Q: What does DD-r2SCANH with spin-orbit coupling give for Ge3O8Si [P3221]?
A: The theoretical band gap is 8.10 eV.

In the lab, CaMoO4 (I41/a) shows a band gap of 4.5 eV (tetragonal scheelite, single crystal, optical absorption).
Task: estimate the DFT-HSE06 result for scheelite-type CaMoO4 [I41/a].
Answer: theoretical band gap 4.86 eV

Task: estimate the r2SCANh result for HgZn3S4 (mercury zinc sulfide) [Pmn21].
Answer: theoretical band gap 2.39 eV

Q: What does DFT-r2SCAN give for the Ta-Au compound TaAu3 [P4/nmm]?
A: The theoretical band gap is 0.00 eV.

Q: What does PBE0 give for ZrSnO4 (zirconium tin oxide) [P2/c]?
A: The theoretical band gap is 6.06 eV.

Task: estimate the DD-r2SCANH with spin-orbit coupling result for Zr3WN6 (zirconium tungsten nitride) [Ia-3].
Answer: theoretical band gap 1.77 eV

In the lab, Y2O2S (P-3m1) shows a band gap of 4.7 eV.
Task: estimate the DFT-HSE06 result for hexagonal Y2O2S [P-3m1].
Answer: theoretical band gap 4.16 eV

Task: estimate the r2SCAN+U result for As2CuO6 [C2/c].
Answer: theoretical band gap 2.14 eV

Task: estimate the DFT-HSE06 result for β-AgO3V [Cm].
Answer: theoretical band gap 2.73 eV

Task: estimate the DFT-HSE06 result for HgWO4 (mercury tungsten oxide) [P2/c].
Answer: theoretical band gap 3.36 eV

Q: What does DFT-HSE06 give for MgCdSe2 [P-4m2]?
A: The theoretical band gap is 2.44 eV.

Q: What does DFT-r2SCAN give for HfTa3N6 [P21/m]?
A: The theoretical band gap is 0.00 eV.

Q: What does DFT-HSE06 give for TlTbCl4 (thallium terbium chloride) [C2/c] (remark: 4f levels left out)?
A: The theoretical band gap is 5.57 eV.

Q: What does DFT-HSE06 give for CClLaN2 [P21/m]?
A: The theoretical band gap is 4.67 eV.

Task: estimate the DFT-HSE06 result for DyTiSbO6 [P312] (remark: 4f levels left out).
Answer: theoretical band gap 4.71 eV

In experiments on GeS (Pnma), the band gap is 1.7 eV (approximate value).
Q: What does DD-RSH-CAM with spin-orbit coupling give for orthorhombic GeS [Pnma]?
A: The theoretical band gap is 1.72 eV.

Q: What does DFT-HSE06 give for GaGeO3 [C2/c]?
A: The theoretical band gap is 3.25 eV.

Task: estimate the DFT-HSE06 result for AgAl3As2Te2 [P-4m2].
Answer: theoretical band gap 1.57 eV

Task: estimate the DFT-HSE06 result for Ga4Te3 (gallium telluride) [Pnnm].
Answer: theoretical band gap 0.60 eV

Measurements on TiSe2 (1T, normal state (1x1x1), P-3m1) find a band gap of 0.08 eV (300 K, ARPES).
Task: estimate the r2SCAN+rVV10 result for TiSe2 [P-6m2].
Answer: theoretical band gap 0.00 eV

Q: What does PBE0 give for CaCu2O2 [I41/amd]?
A: The theoretical band gap is 3.48 eV.

Experiment gives AgInSnSe4 (tetragonal) a band gap of 0.94 eV.
Q: What does DFT-HSE06 give for AgInSnSe4 (silver indium tin selenide) [I-4]?
A: The theoretical band gap is 1.56 eV.

Task: estimate the HSE06 with spin-orbit coupling result for Hg2CdS3 (mercury cadmium sulfide) [Cc].
Answer: theoretical band gap 0.94 eV

Q: What does HSE06+D3 give for monazite-type O4SeSr?
A: The theoretical band gap is 6.18 eV.

Q: What does DFT-HSE06 give for RaYInO4 (radium yttrium indium oxide) [Pca21]?
A: The theoretical band gap is 3.41 eV.

Task: estimate the DD-r2SCANH with spin-orbit coupling result for CuS3Sb [R-3].
Answer: theoretical band gap 0.73 eV

Q: What does DFT-HSE06 give for KGdTe2 (potassium gadolinium telluride) [R-3m]?
A: The theoretical band gap is 2.00 eV.

Q: What does r2SCAN+rVV10 give for AgCuAl2Te2Se2 [C2]?
A: The theoretical band gap is 1.33 eV.

Task: estimate the DFT-HSE06 result for AgCdGaTe3 (silver cadmium gallium telluride) [Cc].
Answer: theoretical band gap 1.05 eV

Task: estimate the G0W0 with spin-orbit coupling result for Ba2GeP2 [P21/c].
Answer: theoretical band gap 1.07 eV

Q: What does DFT-r2SCAN give for YPd2Si [Pnma]?
A: The theoretical band gap is 0.00 eV.

Q: What does DFT-r2SCAN give for Nd2Ga7 [Fm-3m] (remark: 4f levels left out)?
A: The theoretical band gap is 0.00 eV.